First-principles data

| compound | symmetry | system | experimental value | method | remark | result |
|---|---|---|---|---|---|---|
| beta-MgPd3 | Pm-3m | (111) surface, 6.8 Å film | - | PBE | - | density of states within about 0.2 eV of the Fermi level 1.132 states/eV per atom |
| ordered Sc₀.₂₅In₀.₂₅Al₀.₅N | R3̄m, No. 166 | (112̄0) slab, slab thickness = 4.6 Å | - | PBE | - | mean distance to the nearest neighbour 2.038 Å; distance between the film's outermost nuclei 3.739 Å; shortest distance between two atoms 1.933 Å |
| InGaAlAs3 | P3m1 | - | - | SevenNet-l3i5 (machine-learned potential) | - | volume 25.7 Å³ per atom |
| SrCaPt₂Cd | Imm2, No. 44 | (010) slab, slab thickness = 11.7 Å | - | PBEsol | - | work function 3.29 eV |
| RuPdSi₄ | R3̄m, No. 166 | v_Ru×, pure-element reservoirs, 24-atom supercell | - | SCAN | doubtful: it includes the strain energy of another functional's geometry | formation energy 2.13 eV |
| chalcopyrite cadmium tin diarsenide | - | (110) slab, slab thickness = 6.5 Å | - | r²SCAN | - | ionization energy 5.21 eV |
| Cr3Te4 | C2/m | - | saturation moment per atom = 0.986 μB (monoclinic) | HSE06 | - | magnetic moment 1.43 μB per atom |
| ordered Al₀.₁₂₅In₀.₁₂₅Ga₀.₇₅As | Pm, No. 6 | - | - | PBE | - | formation energy -0.34 eV per atom |
| GaVC₂ | P3m1, No. 156 | (112̄0) slab, slab thickness = 8.4 Å | - | revPBE | doubtful: it includes the strain energy of another functional's geometry | surface energy 1.17 J/m² |
| SbPbAsO₆ | P312, No. 149 | - | - | MACE-MPA-0 (machine-learned potential) | - | lowest optical phonon at the zone centre (negative if imaginary) 73.00 cm⁻¹ |
| ordered PdPtBr₃.₅Cl₀.₅ | - | free-standing 2D crystal | - | HSE06 | - | electron affinity 4.42 eV |
| zabuyelite (Li2CO3) | C2/c | (001) surface, 8.7 Å film | bulk Li2CO3 (C2/c): optical gap = 7.5 eV (roughly, between 7.1 and 7.6 eV by the onset's assumed shape, at 295 K, by reflection electron energy loss spectroscopy) | HSE06@PBE | - | calculated band gap 6.73 eV |
| NaCuSe | P4/nmm, No. 129 | v_Na×, pure-element reservoirs, 24-atom supercell | - | PBEsol | - | formation energy 1.32 eV |
| In3Al2NAs4 | Cm | Pb substituting for Al (site 2 of 2), 1 in 6 | - | MACE-MPA-0+D3(BJ) (machine-learned potential) | - | substitution energy 1.67 eV |
| Ge₃Si₁₁ | Cm, No. 8 | v_Si× (site 10 of 11), 56-atom host supercell, Ge-rich regime | - | PBEsol | - | formation energy 3.39 eV |
| alpha-Sn | Fd-3m | - | bulk modulus = 43 GPa (diamond cubic (alpha)) | PBE | - | bulk modulus 36 GPa |
| ordered Sn₀.₅Ge₀.₅ | Pmm2, No. 25 | (100) slab, d_slab = 6.6 Å, hydrogen termination | - | PBEsol | - | ionization energy 4.55 eV |
| Ti₃HfCN₃ | P4/mmm, No. 123 | Hf_Ti× (next to 6 N), pure-element reservoirs, 32-atom supercell | - | PET-OMAD-S (machine-learned potential) | - | formation energy -0.10 eV |
| AlZr | P6̄m2, No. 187 | (112̄0) slab, slab thickness = 7.7 Å | - | vdW-DF | - | work function 2.84 eV |
| Sb₂BiBrI₂ | P2₁, No. 4 | - | - | LDA | doubtful: it includes the strain energy of another functional's geometry | formation energy -0.34 eV per atom |
| BiSbS₃ | R3m, No. 160 | free-standing 2D crystal, 3-layer slab | - | LDA | doubtful | electron affinity 5.62 eV |
| WSSe | Cm, No. 8 | free-standing 2D crystal, 2-layer slab | - | rev-vdW-DF2 | doubtful | ionization energy 5.29 eV |
| Ta3Nb2C5 | C2/m | neutral Ta-on-Nb antisite, 30-atom cell, from the pure elements | - | MACE-MPA-0 (machine-learned potential) | - | formation energy -0.17 eV |
| LiOH (anhydrous lithium hydroxide) | - | v_O× in a sheet, pure-element reservoirs, 24-atom supercell | - | PBE+D3(BJ) | - | formation energy 4.13 eV |